First-principles data

- EuAl2Si2 [P-3m1], (11-20) face, 6.3 Å film: DFT (PBE) magnetic moment 1.40 μB/atom
- GaP, (110) face, 11.5 Å film: HSE06@PBE electron affinity χ 4.00 eV; vs expt.: electron affinity = 3.74 eV ((110) face, photoemission ionisation energy less the band gap)
- In2AlPAs2 [Cm]: DFT (PBE) harmonic average of the effective mass of holes over crystal directions 0.093 m_e, Voigt–Reuss–Hill shear modulus 31.61 GPa, E_VRH 80.27 GPa, Poisson's ratio (Voigt–Reuss–Hill average) 0.270, hardness (Vickers, empirical estimate) 4.772 GPa
- WAl5 [P6_322], neutral tungsten vacancy (V(W)), 36-atom cell, Al-rich: DFT (PBE) E_f 1.68 eV
- monoclinic InSe [C2/m], 2D sheet, 3 layers: PBE+D3(BJ) electron affinity χ 4.12 eV; vs expt.: InSe (layered, R3m): electron affinity = 4.45 eV (few layers)
- FeNiB2 [Amm2], cobalt substituting for nickel (Co(Ni)), 1 in 6: DFT (PBEsol) cell parameter a 3.002 Å, lattice constant b 2.840 Å, length of lattice vector c 7.250 Å, mean distance between the dopant and its 7 nearest neighbours 2.087 Å, relative change in volume per atom -0.443 %
- WMoCuAl5 [Cmmm], neutral N interstitial, under +1.5% of biaxial strain in the (110) plane (on the ordered crystal's own axes), 32-atom cell: DFT (PBE) near-Fermi-level density of states (DOS, window half-width ≈ 0.4 eV) 0.222 states/eV per atom
- chalcopyrite CuGaSe2 [I-42d], (110) face, 5.9 Å film: MS2 electron affinity χ 4.71 eV; vs expt.: CuGaSe2 (I-42d): electron affinity = 4 eV
- SnCuO2 [P4mm], 2D sheet, 3 layers: DFT-LDA (remark: doubtful) near-Fermi-level density of states (DOS, window half-width ≈ 0.2 eV) 0.356 states/eV per atom
- B1 SnC, (001) face, 7.1 Å film: PBE+SOC (remark: doubtful: it includes the strain energy of another functional's geometry) surface energy σ 0.67 J/m^2
- Cd2ZnS2Se [I-4m2], (100) face, 6.1 Å film: DFT-LDA electron affinity χ 4.37 eV
- rutile IrO2, (100) face, 11.3 Å film: DFT (PBE) work function 6.08 eV
- CSi3 [R3m]: DFT (PBE) V/N 14.9 Å³ per atom
- Mn2NiZn [P4/mmm], (110) face, 4.1 Å film: DFT (PBE) (remark: doubtful: it includes the strain energy of another functional's geometry) surface energy σ 1.92 J/m^2
- ordered In1.5Ga0.5O3 [R3], zinc substituting for gallium (Zn(Ga)), 1 in 4: MACE-MPA-0+D3(BJ) (machine-learned potential) substitution energy E_sub 1.99 eV
- orthorhombic LaTaO4, (010) face, 22.5 Å film: DFT (PBE) electron affinity χ 2.76 eV
- AlB2N3 [Imm2], (100) face, 4.1 Å film: DFT (PBE) valence band maximum below the vacuum level 5.48 eV
- Pb2SnSe3 [P-3m1], neutral Sn vacancy, 24-atom cell, from the pure elements: DFT (PBEsol) E_f 1.51 eV
- Bi2Sb2SeTe5 [Cm], 2D sheet, 1 layer: optB86b-vdW (remark: doubtful: it includes the strain energy of another functional's geometry) heat of formation -0.13 eV atom⁻¹
- MgCd4STe4 [Cm], (010) face, 4.6 Å film: DFT (PBE) surface energy σ 0.19 J/m^2
- Cs2NaCoF6 [R-3m]: PBE+U highest spin moment of any atom 3.263 μB
- GaAl5N6 [P31m], (10-10) face, 9.4 Å film: WC valence band maximum below the vacuum level 5.87 eV
- BaSrGa3Al [P3m1], (11-20) face, 6.6 Å film: DFT (PBEsol) near-Fermi-level density of states (DOS, window half-width ≈ 0.2 eV) 0.686 states/eV per atom
- eta-AuSn4 [Ccce]: optB88-vdW heat of formation 0.02 eV atom⁻¹; vs expt.: AuSn4 (Aea2): formation enthalpy = -39.5 kJ/mol (solution calorimetry)